Computed values

As measured, Bi4Ge3O12 (I-43d) has a refractive index of 2.15 (quoted scintillator value). We ran r2SCAN+D3 on Bi4Ge3O12 [I-43d] (remark: of the electrons alone, at long wavelengths) and found that its refraction index is 2.06 and its optical anisotropy Δn is 0.000.
We ran PBEsol on γ'-MoBi2O6 (remark: of the electrons alone, at long wavelengths) and found that its refraction index is 2.40 and its optical anisotropy Δn is 0.0387.